[PBEsol] B2 YZn: unit-cell edge length a = 3.521 angstrom, mass density = 5.867 g/cm³, avg. NN distance r_NN = 3.050 angstrom; vs observed: a = 3.577 Å (CsCl type, 298 K)
[MACE-MPA-0 (machine-learned potential)] Pt7Ni in Fm-3m, -3% uniaxial strain along [111]: strain-induced change in total energy = 9.991 meV/atom, uniaxial normal stress (compression negative) = -7.014 GPa
[rVV10] C34H26 in P-1, at 1.5 GPa: average volume per atom = 8.6 Å³/atom; vs observed: C34H26 (P-1) at ambient pressure: volume 10.18 Å³/atom (293 K, diffraction)
[HLE16] Al2Ga4SbPAs4 in Cm: m_e* = 0.08 mₑ